Calculated properties

[r²SCANh] Dy₃CuSiS₇ (space group P6₃, hexagonal): V/N = 19.9 Å3/atom
[DFT-r2SCAN] HfMnZn₂ (space group Fm3̄m, cubic): net magnetization = 0.82 μB/atom
[DFT-r2SCAN] Be₁₃Si₃B₆C₂ (space group P4̄m2, tetragonal), (102) slab (remark: may be polar): surface energy γ = 1.64 J m-2
[DFT-r2SCAN] Sc₃Fe₂ (space group P4₁32, cubic): net magnetization = 0.49 μB/atom
[r²SCAN+U] Na₂Mn(SeO₄)₂·2H₂O (space group P2₁/c, monoclinic): V/N = 11.2 Å3/atom; vs lab value: volume 11.38 Å³/atom (diffraction)
[r²SCAN+U] V₄O₅F₇ (space group P1, triclinic): calculated bandgap energy = 0.95 eV
[DFT-r2SCAN] BaSr₂Fe₄Ru₂Ge₆ (space group I4/mmm, tetragonal): largest atom-resolved magnetic moment = 2.79 Bohr magnetons, μ0M = 0.00 T, abs(P(EF)) = 0.00 %, ferromagnetic stabilization energy relative to the lowest competing magnetic order = -68 meV per magnetic atom
[DFT-r2SCAN] ScZrN (space group P3m1, trigonal): largest atom-resolved magnetic moment = 0.11 Bohr magnetons, μ0M = 0.06 T, abs(P(EF)) = 73 %